First-principles data

AgPtCa₆ in No. 38, +2.25% [010] uniaxial strain, lateral dimensions fixed | HSE12+SOC | calculated energy band gap: 0.00 eV
AlNi₂AgO₄ in No. 121, (110)-plane biaxial strain: -1.2% | PBEsol+U | calculated energy band gap: 0.00 eV
SnScLa₂N in No. 123, at the lattice parameters of La₂YSnN | TM | calculated energy band gap: 0.00 eV
Au2HgSiS2Se2 in C2 | HSE | calculated energy band gap: 2.74 eV
BiCu₄Ag₄Sb₃ in No. 215 | HSE | calculated energy band gap: 0.00 eV
La3As2S in P-3m1 | HSE | calculated energy band gap: 0.00 eV
ZnCuAgBa in No. 160 | HSE | calculated energy band gap: 0.00 eV
Mn₆SiGe₂ in No. 189 | HSE | calculated energy band gap: 0.00 eV
YTiAl4 in F-43m | HSE | calculated energy band gap: 0.00 eV
Al₂ZnGeN₄ in No. 121 | PBE0 | calculated energy band gap: 4.94 eV
WTi₂ in No. 12 | r²SCAN | calculated energy band gap: 0.00 eV
ordered In₀.₈Ga₀.₂As in No. 44, at the lattice parameters of In₄GaP₅ | HSE | calculated energy band gap: 1.14 eV; vs observed: In0.8Ga0.2As (alloy, zinc blende, F-43m): band gap = 0.55 eV (film, 77 K, photoluminescence)
Pt₂HfSe₅Te in No. 156, (0001)-plane biaxial strain: -2.4% | HSE06+D3(BJ) | calculated energy band gap: 0.46 eV
In3GaSe4 in R3m, +3% biaxial strain in the (0001) plane | GW (G0W0 from r2SCAN) | calculated energy band gap: 0.56 eV
Ga in No. 63 | MS-PBEl | calculated energy band gap: 0.00 eV; vs observed: Ga (phase not stated): band gap = 0 eV (a metal, no gap)
ScAl3N4 in Amm2, at 10 GPa | GGA-PBEsol | calculated energy band gap: 2.76 eV
W₅V₃ in No. 229, (110)-plane biaxial strain: +0.75% | HSE | calculated energy band gap: 0.00 eV
MoTa in No. 67 | HSE | calculated energy band gap: 0.00 eV
Mn₂Ge in No. 194, shear strain of +4.5% between the [0001] and [112̄0] directions | HISS | calculated energy band gap: 0.00 eV
Be3Zn2S5 in R3m | HSE | calculated energy band gap: 3.65 eV
In2Ga3Sb5 in R3m | r2SCANh | calculated energy band gap: 0.26 eV; vs observed: Ga0.6In0.4Sb (alloy, F-43m): band gap = 0.4 eV (polycrystal, 300 K, electrical and optical)
Nb₂BP in No. 194 | HISS | calculated energy band gap: 0.00 eV
Sn₃S₅Te in No. 8, at the lattice parameters of W₃S₅Te | HSE06+D3(BJ) | calculated energy band gap: 0.00 eV
Sn₆SiO₈ in No. 216 | AM05 | calculated energy band gap: 1.51 eV